Calculated properties

With r2SCAN, we obtain for the Ta-Fe-Ni compound Ta₃FeNi (#65) (1 + 1 superlattice) (remark: doubtful) an enthalpy of formation of -0.02 eV per atom.
Calculations on rock-salt PbTe (Fm-3m) with r2SCAN yield a mean atomic volume of 34.9 Å³/atom. Experimentally, it has a volume of 33.73 Å³/atom (diffraction).
With HSE06, we obtain for 2H-CuGaO2 (P63/mmc) an enthalpy of formation of -1.43 eV per atom.
With BLYP, we obtain for IrGeP (Pmn21) a mean atomic volume of 17.4 Å³/atom.
With PBEsol, we obtain for LaRhBC (#129) a DOS within ~0.4 eV of EF of 0.644 states/eV per atom.
With PET-MAD-S 1.6 (machine-learned potential), we obtain for Zr₂Cu₂SnSiP₂ (#115) a K0 of 126 GPa.
With r2SCAN+rVV10, we obtain for the Y-Pd-Pt-Al compound Y₄PdPtAl₂ (#25) (1 + 1 superlattice) a DOS within ~0.4 eV of EF of 0.848 states/eV per atom.
With rMS-RPBEl, we obtain for LuScCu2Si2 (P-3m1) (1 + 1 superlattice) a computed bandgap of 0.00 eV.
With PET-OMat-S (machine-learned potential), we obtain for Zr8Co2IrPt (P4212) (2 + 2 superlattice) a mean atomic volume of 19.5 Å³/atom.
Calculations on Ir4In3Pb3 (P2/c) (2 + 2 superlattice) with r2SCAN yield a computed bandgap of 0.00 eV.
With HSE06, we obtain for Cs₂BiSbS₄ (#156) (3 + 3 superlattice) a me* of 0.28 m₀.
Calculations on the Cr-Cu compound CrCu₃ (#221) with r2SCAN (remark: not the ground state) yield a net magnetic moment μ of 1.09 Bohr magnetons per atom.